DFT results

SnHgSr2 (Pm-3m); PET-OMAD-S (machine-learned potential); volume: 31.0 Å³/atom
HfZnLaAs3 (P21/m), ε_[001] = -1.2%, uniaxial; r²SCAN; volume: 22.9 Å³/atom
cubic Hf3N4 (I-43d); PET-MAD-S 1.6 (machine-learned potential); volume: 10.8 Å³/atom; vs measured: volume = 10.75 Å³/atom (diffraction)
WTa3SeTe7 (R3m); r²SCAN+rVV10; volume: 26.3 Å³/atom
Chevrel-phase Mo3S4, ε_[1-100] = -1.5%, uniaxial; BEEF-vdW; volume: 19.5 Å³/atom; vs measured: unstrained Mo3S4 (R-3): volume = 18.99 Å³/atom (diffraction)
GeSi2C2Sn (I-4m2); HISS; volume: 15.1 Å³/atom
InScPt2Ga2 (P-3m1); GGA-PBEsol; volume: 17.0 Å³/atom
GaSbO4 (C2/m); r²SCAN; volume: 12.4 Å³/atom
Ba3MoSe6 (C2/m); GGA-PBEsol; volume: 29.5 Å³/atom
Cd8Mg2SeSTe8 (P1), at 1.5 GPa; GGA-PBEsol; volume: 31.0 Å³/atom
Mo2Al3Nb4 (P-3m1); r²SCAN+SOC; volume: 16.6 Å³/atom
Co4Fe3 (R3); EAM (force field); volume: 11.3 Å³/atom